First-principles data

[PET-OMAD-S (machine-learned potential)] ordered Ge2.5Si0.5N4 [Pm], +2.25% uniaxial strain along [010]: volume = 12.2 Å³ per atom
[DFT-PBEsol] BeHg2Zn [P2_1], -0.5% uniaxial strain along [001]: volume = 17.7 Å³ per atom
[SevenNet-0 (machine-learned potential)] chalcopyrite MgSiN2 [I-42d]: volume = 10.8 Å³ per atom
[PBE+U] Rb3MnNiO4 [Cmcm]: volume = 19.0 Å³ per atom
[DFT (r2SCAN)] Al2AsBi [P3m1]: volume = 27.2 Å³ per atom
[SevenNet-l3i5+D3(BJ) (machine-learned potential)] chalcopyrite CdGeAs2: volume = 25.3 Å³ per atom
[DFT (LDA)] S [P3_221]: volume = 21.3 Å³ per atom; vs measured: S (Fddd): volume = 25.76 Å³/atom (298 K, diffraction)
[DFT (r2SCAN)] ordered Al0.75In0.25N [Pm-3m]: volume = 9.6 Å³ per atom